First-principles data

Crystal	Space group	Case	Functional	Result	lab value
alpha-cadmium sulfate	-	at 8 gigapascals	r²SCAN	lattice constant a 6.510 angstrom; lattice parameter b 4.527 angstrom; unit-cell edge length c 4.577 angstrom; density 5.133 g/cm^3; mean nearest-neighbor separation 1.591 angstrom; distance from sulfur to the closest atom in its first coordination shell 1.467 angstrom	CdSO4 (Pmn21): a = 6.558, b = 4.698, c = 4.719 Å (diffraction, on the paper's own axes); CdSO4 (Pmn21) at ambient pressure: density = 4.7 g/cm³ (288 K)
LiCu3TiTe4	#215	(111) in-plane biaxial strain of +4.5%	r²SCAN	lattice constant a 6.193 angstrom; density 5.308 g/cm^3; mean nearest-neighbor separation 2.628 angstrom; distance from copper to the closest atom in its first coordination shell 2.615 angstrom; distance from Cu to its farthest first-shell neighbor 2.705 angstrom; strain along the (111) plane normal -3.989 %	unstrained LiCu3TiTe4 (P-43m): a = 5.983 Å (single crystal, 293 K, single-crystal X-ray diffraction)
palmierite-type barium orthovanadate	-	-	r²SCAN	lattice constant a 5.790 angstrom; unit-cell edge length c 21.34 angstrom; density 5.160 g/cm^3; mean nearest-neighbor separation 1.929 angstrom; distance from oxygen to the closest atom in its first coordination shell 1.698 angstrom; distance from O to its farthest first-shell neighbor 1.715 angstrom	a = 5.773, c = 21.339 Å (diffraction), density = 5.2 g/cm³ (Sr3(PO4)2 type, single crystal, X-ray density, X-ray diffraction)
Ga3AlN3Sb	#8	(001) in-plane biaxial strain of +1.2%	r²SCAN	lattice constant a 7.148 angstrom; lattice parameter b 7.072 angstrom; unit-cell edge length c 5.818 angstrom; density 5.666 g/cm^3; mean nearest-neighbor separation 2.033 angstrom; distance from antimony to the closest atom in its first coordination shell 2.464 angstrom	-
cristobalite-type germanium dioxide	#92	-	r²SCAN	lattice constant a 4.983 angstrom; unit-cell edge length c 7.114 angstrom; density 3.935 g/cm^3; mean nearest-neighbor separation 1.744 angstrom; distance from oxygen to the closest atom in its first coordination shell 1.744 angstrom; distance from O to its farthest first-shell neighbor 1.746 angstrom	a = 4.99, c = 7.06 Å (α-cristobalite type); GeO2 (α): density = 6.239 g/cm³
Ir3S8	#148	-	r²SCAN	lattice constant a 7.993 angstrom; unit-cell edge length c 9.979 angstrom; density 7.516 g/cm^3; mean nearest-neighbor separation 2.222 angstrom	-
chalcopyrite CuGaTe2	I-42d	-	r²SCAN	lattice constant a 6.031 angstrom; unit-cell edge length c 12.02 angstrom; density 5.902 g/cm^3; mean nearest-neighbor separation 2.590 angstrom	a = 5.99, c = 11.9 Å, density = 5.99 g/cm³ (chalcopyrite)
ordered HgIn0.5Al0.5I2	#1	(001) in-plane biaxial strain of +0.75%	GGA-PBEsol	lattice constant a 6.775 angstrom; lattice parameter b 6.885 angstrom; unit-cell edge length c 7.316 angstrom; density 5.877 g/cm^3; mean nearest-neighbor separation 2.753 angstrom; distance from aluminum to the closest atom in its first coordination shell 2.535 angstrom	-
Zr2PdGa	#123	-	r²SCAN	lattice constant a 3.068 angstrom; unit-cell edge length c 7.803 angstrom; density 8.108 g/cm^3; mean nearest-neighbor separation 2.913 angstrom	-
MgTi2CSn	#123	-	r²SCAN	lattice constant a 4.257 angstrom; unit-cell edge length c 4.315 angstrom; density 5.325 g/cm^3; mean nearest-neighbor separation 2.311 angstrom; mean nearest-neighbour (NN) distance of titanium for a coordination number of 2 2.128 angstrom	-
Ti4Mo3Ir	#47	-	r²SCAN	lattice constant a 3.092 angstrom; lattice parameter b 4.469 angstrom; unit-cell edge length c 8.907 angstrom; density 9.060 g/cm^3; mean nearest-neighbor separation 2.700 angstrom	-
WRuNi2	#139	-	r²SCAN	lattice constant a 3.639 angstrom; unit-cell edge length c 7.544 angstrom; density 13.38 g/cm^3; mean nearest-neighbor separation 2.573 angstrom	-
ZrWCoSi2	#119	(110) in-plane biaxial strain of -3%	r²SCAN	lattice constant a 3.735 angstrom; unit-cell edge length c 10.55 angstrom; density 8.821 g/cm^3; mean nearest-neighbor separation 2.424 angstrom; distance from zirconium to the closest atom in its first coordination shell 2.804 angstrom; distance from Zr to its farthest first-shell neighbor 2.939 angstrom	-
CaF2-type iron disilicide	-	(111) in-plane biaxial strain of -0.5%	r²SCAN	lattice constant a 5.337 angstrom; density 4.894 g/cm^3; mean nearest-neighbor separation 2.310 angstrom; distance from iron to the closest atom in its first coordination shell 2.310 angstrom; distance from Fe to its farthest first-shell neighbor 2.314 angstrom; strain along the (111) plane normal 0.648 %	unstrained FeSi2 (β, Cmce): density = 4.929 g/cm³; unstrained FeSi2 (γ, cubic CaF2 type, Fm-3m): a = 5.43 Å (metastable phase)
Hf3SSe2Te3	#156	(0001) in-plane biaxial strain of -1.5%	r2SCAN+D3(BJ)	lattice constant a 3.771 angstrom; unit-cell edge length c 19.55 angstrom; density 7.640 g/cm^3; mean nearest-neighbor separation 2.723 angstrom; distance from tellurium to the closest atom in its first coordination shell 2.848 angstrom; distance from Te to its farthest first-shell neighbor 2.878 angstrom	-
ordered Cd0.25Hg0.25Zn0.5S	#8	ε_[010] = +0.75%, uniaxial	r²SCAN	lattice constant a 14.66 angstrom; lattice parameter b 3.993 angstrom; unit-cell edge length c 6.924 angstrom; density 5.270 g/cm^3; mean nearest-neighbor separation 2.393 angstrom; distance from sulfur to the closest atom in its first coordination shell 2.320 angstrom	-
Cs2AuGaH6	Cm	-	GGA-PBEsol	lattice constant a 8.506 angstrom; lattice parameter b 8.632 angstrom; unit-cell edge length c 6.551 angstrom; density 4.787 g/cm^3; mean nearest-neighbor separation 1.873 angstrom; conventional unit-cell parameter β 129.0 deg	-
NbWRu6Si4	#139	at 4 gigapascals	GGA-PBEsol	lattice constant a 4.060 angstrom; unit-cell edge length c 18.89 angstrom; density 10.62 g/cm^3; mean nearest-neighbor separation 2.510 angstrom; distance from tungsten to the closest atom in its first coordination shell 2.749 angstrom; distance from W to its farthest first-shell neighbor 3.236 angstrom	-
KNbS2	#187	-	r²SCAN	lattice constant a 3.459 angstrom; unit-cell edge length c 7.772 angstrom; density 4.044 g/cm^3; mean nearest-neighbor separation 2.660 angstrom	-
ordered FrAu3Se1.5S0.5	#8	-	GGA-PBEsol	lattice constant a 15.22 angstrom; lattice parameter b 6.226 angstrom; unit-cell edge length c 10.76 angstrom; density 8.719 g/cm^3; mean nearest-neighbor separation 2.609 angstrom; conventional unit-cell parameter β 134.9 deg	-
FePt2Ni	P4/mmm	+1% biaxial strain in the (001) plane	r²SCAN	lattice constant a 3.893 angstrom; unit-cell edge length c 3.599 angstrom; density 15.37 g/cm^3; mean nearest-neighbor separation 2.651 angstrom; distance from iron to the closest atom in its first coordination shell 2.651 angstrom; distance from Fe to its farthest first-shell neighbor 2.753 angstrom	unstrained FePt2Ni (ferronickelplatinum, P4/mmm): a = 3.871, c = 3.635 Å, density = 15.39 g/cm³
CaPdH4	#71	-	r²SCAN	lattice constant a 3.859 angstrom; lattice parameter b 4.883 angstrom; unit-cell edge length c 6.847 angstrom; density 3.875 g/cm^3; mean nearest-neighbor separation 1.783 angstrom; mean nearest-neighbour (NN) distance of palladium for a coordination number of 4 1.628 angstrom	-
CsBrF2	#166	(0001) in-plane biaxial strain of -1.5%	r²SCAN	lattice constant a 5.614 angstrom; unit-cell edge length c 10.19 angstrom; density 4.493 g/cm^3; mean nearest-neighbor separation 2.258 angstrom; distance from bromine to the closest atom in its first coordination shell 1.969 angstrom; distance from Br to its farthest first-shell neighbor 1.969 angstrom	-
LaHfGe	#69	-	r²SCAN	lattice constant a 6.067 angstrom; lattice parameter b 6.064 angstrom; unit-cell edge length c 16.43 angstrom; density 8.569 g/cm^3; mean nearest-neighbor separation 2.980 angstrom; mean nearest-neighbour (NN) distance of hafnium for a coordination number of 8 2.952 angstrom	-